DFT results

[SevenNet-l3i5 (machine-learned potential)] Pb3Sn2O7 (I4/mmm) (remark: without LO-TO splitting): highest optical phonon frequency at Γ = 645 cm⁻¹
[RPBE] hexagonal close-packed Li, applied [11-20]–[1-100] shear of +1.8% (remark: without LO-TO splitting): highest optical phonon frequency at Γ = 322 cm⁻¹
[GFN1-xTB (tight binding)] ordered Sn0.5Ge0.5 (F-43m, no. 216) (remark: without LO-TO splitting): highest optical phonon frequency at Γ = 228 cm⁻¹
[r²SCAN+rVV10] 1T-HfSe2 (P-3m1) (remark: without LO-TO splitting): highest optical phonon frequency at Γ = 222 cm⁻¹
[LDA] diamond-cubic Ge (Fd-3m) (remark: without LO-TO splitting): highest optical phonon frequency at Γ = 296 cm⁻¹; vs measured: highest zone-centre phonon = 300.7 cm⁻¹ (diamond, single crystal, 298 K, Raman scattering)
[MACE-MPA-0 (machine-learned potential)] CsCNTe (Pnma, no. 62) (remark: doubtful: it relaxed to a cell whose proportions differ from the given one's by over 8%; without LO-TO splitting): highest optical phonon frequency at Γ = 2073 cm⁻¹
[revPBE+D3] hexagonal InN (remark: without LO-TO splitting): highest optical phonon frequency at Γ = 560 cm⁻¹; vs measured: InN (F-43m): highest zone-centre phonon = 457 cm⁻¹ (film, Raman scattering)
[r2SCAN] β-Si3N4 (P6_3/m, no. 176), relaxed from P63 (remark: without LO-TO splitting): highest optical phonon frequency at Γ = 1069 cm⁻¹; vs measured: highest zone-centre phonon = 1045 cm⁻¹ (beta, ceramic, 300 K, micro-Raman)
[MACE-MPA-0 (machine-learned potential)] ZrAgZnC2 (I-4m2, no. 119) (remark: without LO-TO splitting): highest optical phonon frequency at Γ = 476 cm⁻¹
[PBE] C (Fd-3m, no. 227), ε_biax = +1.2% in the (001) plane (remark: without LO-TO splitting): highest optical phonon frequency at Γ = 1287 cm⁻¹; vs measured: unstrained C (diamond, Fd-3m): highest zone-centre phonon = 1332 cm⁻¹ (single crystal, T2g, Raman)
[MACE-MPA-0 (machine-learned potential)] HfZr2GeS8 (Pmm2) (remark: doubtful: it relaxed to a cell whose proportions differ from the given one's by over 8%; without LO-TO splitting): highest optical phonon frequency at Γ = 360 cm⁻¹
[rigid-ion Morse (force field)] CuAlTi2O6 (R3, no. 146) (remark: without LO-TO splitting): highest optical phonon frequency at Γ = 850 cm⁻¹